DFT results

At the HSE level, wurtzite CdSe shows a theoretical direct band gap of 1.614 eV. Measurements on it find a band gap of 1.7 eV (bulk). According to HSE06@PBE, CdZnSSe [P3m1] (+3% biaxial strain in the (11-20) plane) has a theoretical direct band gap of 1.281 eV. In experiments on Cd0.5Zn0.5S0.5Se0.5 (wurtzite, P63mc), the band gap is 2.45 eV (film, 300 K, optical transmission). At the HSE level, Al₃Ga₂P₅ [I-4m2] (under 6 GPa pressure) shows a theoretical direct band gap of 2.234 eV. At the GW (G0W0@LDA) level, SeZn (biaxially strained by +1% in the (111) plane) shows a theoretical direct band gap of 1.696 eV. Measurements on SeZn (F-43m) find a band gap of 2.7 eV (p-type). According to r²SCAN, cubic AlBiO₃ has a theoretical direct band gap of 2.435 eV. According to GGA-PBE, MgCd2Se3 [P3m1] has a theoretical direct band gap of 0.930 eV. At the r²SCAN level, AlInO₆Sc₂ [R3] shows a theoretical direct band gap of 4.587 eV. At the GGA-PBEsol level, SrAl2TiO6 [R32] (on the lattice of SrAl2ZrO6) shows a theoretical direct band gap of 1.948 eV. According to GW (G0W0@PBE), AlGaN₃Sc [P3m1] (+5.4% [1-100]/[11-20] shear strain) has a theoretical direct band gap of 2.948 eV. At the r²SCAN level, O₃SiZn [Cm] (+2% strain applied along the [001] axis) shows a theoretical direct band gap of 1.702 eV. According to GW (G0W0@PBE), wurtzite GaP has a theoretical direct band gap of 2.160 eV. In experiments on GaP (P63mc), the band gap is 2.19 eV (nanostructure, film, 10 K, photoluminescence excitation). According to HSE06@PBE, Mo2S3Te [P3m1] has a theoretical direct band gap of 1.322 eV. According to GW (G0W0@PBE), O₈Sn₃Ti [I-42m] has a theoretical direct band gap of 2.827 eV. According to PBE+D4, 15R-SZn has a theoretical direct band gap of 2.208 eV. Experiment gives SZn (zincblende, F-43m) a band gap of 3.7 eV (300 K). According to HSE, a 2D slab of BiSb₃Se₆ has a theoretical direct band gap of 1.309 eV. According to GGA-PBE, Hf₃O₈Sn [P-4m2] has a theoretical direct band gap of 2.718 eV. At the GGA-PBE level, Hf₃O₈Ti [I-42m] (-1.2% strain applied along the [110] axis) shows a theoretical direct band gap of 3.461 eV. At the PBE0@PBE level, Al₃Ga₂In₃P₈ [Cm] (biaxially strained by +1.5% in the (001) plane) shows a theoretical direct band gap of 2.769 eV. At the HSE06@PBE level, AlGaN₂ [Cm] ((010) biaxial strain, ε∥ = +2%, ε⊥ = 0) shows a theoretical direct band gap of 3.693 eV. At the PBE0@PBE level, As₂LuPZn₃ [P-6m2] shows a theoretical direct band gap of 2.267 eV. At the HSE06@PBE level, CdGa₂GeO₈Zn₂ [Cm] shows a theoretical direct band gap of 2.309 eV. At the GGA-PBEsol level, Al₂GaInN₄ [P-42m] shows a theoretical direct band gap of 1.838 eV. At the WC level, AlCu₂GaO₄ [P-3m1] shows a theoretical direct band gap of 1.903 eV. At the PW91 level, HfO₈SiSnTi [I-4m2] (under 16 GPa pressure) shows a theoretical direct band gap of 3.168 eV.